First-principles data

At the MEAM (force field) level, Mn (manganese metal) [Fm$\bar{3}$m] (P = 10 GPa) shows a V/N of 11.7 A^3/atom. Experimentally, Mn (I-43m) at ambient pressure has a volume of 12.20 Å³/atom (diffraction).